First-principles data

Formula	Space group	Case	Theory	Remark	Enthalpy of formation [eV/atom]	measured
monoclinic TiHfSe4	No. 12	two-dimensional crystal, number of layers: 1	LDA	doubtful: it includes the strain energy of another functional's geometry	-1.2	-
rhombohedral SnBaPCl	No. 160	two-dimensional crystal, number of layers: 1	LAK	doubtful: it includes the strain energy of another functional's geometry	-1.3	-
orthorhombic Al2GaSb3	No. 44	-	r2SCAN	doubtful: it includes the strain energy of another functional's geometry	-0.2	-
beta-Ge3N4	P63/m	-	r2SCAN	doubtful: it includes the strain energy of another functional's geometry	-0.2	Ge3N4 (phase not stated): formation enthalpy = -15.1 kcal/mol, or -0.0935 eV/atom (298 K)
tetragonal Cu2As	No. 129	-	PBE	-	0.0	-
Fe4Co6MnNi5	Fmmm	-	PBE	-	0.0	-
monoclinic Al3PSb2	No. 8	-	PBE	-	-0.3	-
rhombohedral NbTaLiNaO6	No. 146	-	PBE	-	-2.6	-
C40 TaSi2	-	-	r2SCAN+rVV10	doubtful: it includes the strain energy of another functional's geometry	-0.5	formation enthalpy = -117 kJ/mol (298 K)
β-Y2Si2O7	No. 12	-	optB88-vdW	-	-3.5	-
Ba2SrZr2SnO9	Cmmm	-	MACE-MPA-0 (machine-learned potential)	-	-3.0	-
tetragonal Sc2YN3	No. 139	-	PBEsol	-	-2.0	-
rhombohedral BiSnSbTe4	No. 160	-	MACE-MPA-0 (machine-learned potential)	doubtful: it includes the strain energy of another functional's geometry	-0.2	-
trigonal ZnSiSb2	No. 156	-	PBE	-	0.1	-
RuCoNiAl3	P3m1	-	MACE-MPA-0 (machine-learned potential)	-	-0.6	-
trigonal Ga6P5As	No. 156	-	PET-OMat-S+D3(BJ) (machine-learned potential)	-	-0.4	-
cubic PdRbCsBr6	No. 216	-	r2SCAN	-	-1.3	-
monoclinic BiInF4	No. 4	-	SevenNet-0 (machine-learned potential)	doubtful: it relaxed to a cell whose proportions differ from the given one's by over 8%	-2.1	-
monoclinic TiHfSe2Te2	No. 6	-	LDA	doubtful: it includes the strain energy of another functional's geometry	-1.0	-
Ga3AlP3As	R3m	-	SCAN	doubtful: it includes the strain energy of another functional's geometry	-0.5	-
Sb4Te3S3	-	two-dimensional crystal	r2SCAN	doubtful: it includes the strain energy of another functional's geometry	-0.1	-
Y3Sb2P	Immm	-	r2SCAN+rVV10	doubtful: it includes the strain energy of another functional's geometry	-1.5	-
beta-SrSi2	I41/amd	-	SevenNet-0 (machine-learned potential)	-	-0.4	formation enthalpy = -120.9 kJ/mol (298 K, Knudsen effusion mass spectrometry and weight loss)
monoclinic Ge2SSe	No. 11	-	LDA	doubtful: it includes the strain energy of another functional's geometry	-0.3	-